In experiments on Mn15Si26 (I-42d), the volume is 12.18 Å³/atom (diffraction). Within vdW-DF2, Mn15Si26 [I-42d] is found to have an average volume per atom of 12.7 A^3/atom. cubic Pd2HfIn [Fm-3m] was studied in MACE-MPA-0 (a learned potential that was trained on PBE), at its own relaxed structure and not DFT's, where its average volume per atom equals 17.9 A^3/atom.